Formula	Space group	Case	Functional	Calculated largest eigenvalue gap in the neighborhood of the Fermi level [eV]	Calculated HOMO-LUMO gap [eV]	lab value
K2HN3C3O3	Cmcm	Si substituting for C (site 2 of 2), 1 in 6	r2SCAN	4.562	4.562	undoped K2HN3C3O3 (Cmcm): optical gap 4.94 eV (UV absorption cut-off edge)